Computed values

With r2SCAN, we obtain for trigonal HfW2MoN4 (P-3m1) (+2.4% biaxial strain in the (11-20) plane, other dimensions held) an average nearest-neighbor distance of 2.230 angstrom, a minimum distance from Mo to its nearest neighbors of 2.235 angstrom and a longest Mo bond length in the first coordination shell of 2.241 angstrom. With r2SCAN, we obtain for rhombohedral Mg2SnSiO6 (R3) a calculated bandgap energy of 4.0 eV. Calculations on siderite (FeCO3) (R-3c) (+6.75% shear strain between [1-100] and [0001]) with PBEsol yield an average nearest-neighbor distance of 1.447 angstrom, a minimum distance from Fe to its nearest neighbors of 2.059 angstrom and a longest Fe bond length in the first coordination shell of 2.161 angstrom. With r2SCAN+D3(BJ), we obtain for tetragonal CuSn2ZnO4 (P4mm) (at 1.5 GPa) a relative volume change of -3.120 %. Calculations on orthorhombic VMnAl2B2 (Amm2) (+1% biaxial strain in the (001) plane) with PET-OMat-S (machine-learned potential) yield a strain energy of 2.161 meV per atom and an average of the two in-plane principal stresses (tension taken as positive) of 3.150 GPa. With PET-MAD-S 1.6 (machine-learned potential), we obtain for HgZn2S3 (P3m1) a ΔH_f of -0.7 eV per atom. With PBE0, we obtain for tetragonal SnSi3O8 (P-4) (on the lattice of GeSi3O8) a calculated bandgap energy of 6.6 eV. Calculations on tetragonal Ge4Si (I-4m2) with PBEsol (remark: without LO-TO splitting) yield a highest phonon wavenumber at q = 0 (without LO–TO splitting) of 394 cm⁻¹. Calculations on tetragonal Ga2AsN (P-4m2) with r2SCAN yield an average volume per atom of 16 Å³/atom. With PBE, we obtain for monoclinic GaIn2BN4 (Cm) (at 2 GPa) an electron band mass of 0.10 m_e. Experimentally, WS2 (P63/mmc) has a highest zone-centre phonon of 438 cm⁻¹ (at 300 K, by infrared reflectance, on a pressed pellet). With GFN1-xTB (tight binding), we obtain for 3R-tungsten disulfide (R3m) (at 0.5 GPa) (remark: without LO-TO splitting) a highest phonon wavenumber at q = 0 (without LO–TO splitting) of 446 cm⁻¹. With RPBE+D3, we obtain for orthorhombic InAl3Sb4 (Pmm2) a calculated bandgap energy of 0.8 eV. With r2SCAN, we obtain for cubic Sr2MgWO6 (strontium magnesium tungstate) (Fm-3m) (+1.2% biaxial strain in the (001) plane) a density of 6.302 g/cm3, an average nearest-neighbor distance of 2.110 angstrom, a minimum distance from O to its nearest neighbors of 1.914 angstrom, a longest O bond length in the first coordination shell of 2.077 angstrom and a relative change in the (001) interplanar spacing of -0.753 %. With r2SCAN, we obtain for orthorhombic Hf3TiN4 (Pmm2) (-2.25% uniaxial strain along [001], other dimensions held) (remark: doubtful) an electronic DOS in a window of about ±0.2 eV centered on the Fermi energy of 0.281 states/eV per atom. Calculations on B2 ScAg (Pm-3m) with PBE yield a stiffness matrix element C44 of 43.14 GPa, an isotropic Poisson ratio (VRH) of 0.344, a longitudinal acoustic velocity (polycrystalline average) of 4.356 km/s, a transverse acoustic velocity v_T in polycrystalline form of 2.123 km/s and a θ_D from the mean sound velocity of 260.2 K. As measured, unstrained BaZrO3 (Pm-3m) has a volume of 14.73 Å³/atom (diffraction). Calculations on cubic BaZrO3 (Pm-3m) (-0.5% uniaxial strain along [111]) with RPBE yield an average volume per atom of 15 Å³/atom. With PBEsol, we obtain for orthorhombic W2MoN3 (Amm2) (+2% biaxial strain in the (001) plane, other dimensions held) an electronic DOS in a window of about ±0.2 eV centered on the Fermi energy of 0.544 states/eV per atom, a strain energy of 22.97 meV per atom and an average of the two in-plane principal stresses (tension taken as positive) of 17.73 GPa. With PBE, we obtain for hexagonal AuCuV2Se4 (P-6m2) (at 15 GPa) an average volume per atom of 17 Å³/atom. Calculations on triclinic Ca4HfN4 (P-1) (+2% biaxial strain in the (100) plane, other dimensions held) with r2SCAN yield a calculated smallest direct gap of 1.645 eV. Calculations on orthorhombic CaZrSi2 (Amm2) (-1% biaxial strain in the (001) plane) with PBEsol yield an average volume per atom of 19 Å³/atom. With PBE, we obtain for rhombohedral Ga2NP (R3m) (-2.4% uniaxial strain along [0001]) an electronic DOS in a window of about ±0.2 eV centered on the Fermi energy of 0.058 states/eV per atom. With r2SCANh, we obtain for rhombohedral In2GaAlSb4 (R3m) a calculated bandgap energy of 0.5 eV. Calculations on tetragonal Zn4P2S (P4/mmm) with PBEsol (remark: doubtful: it includes the strain energy of another functional's geometry) yield a ΔH_f of 0.0 eV per atom. Calculations on monoclinic As2Se3 (arsenic triselenide) (C2/m) (-1% biaxial strain in the (100) plane) with PET-OMat-S+D3(BJ) (machine-learned potential) (remark: without LO-TO splitting) yield a highest phonon wavenumber at q = 0 (without LO–TO splitting) of 248 cm⁻¹.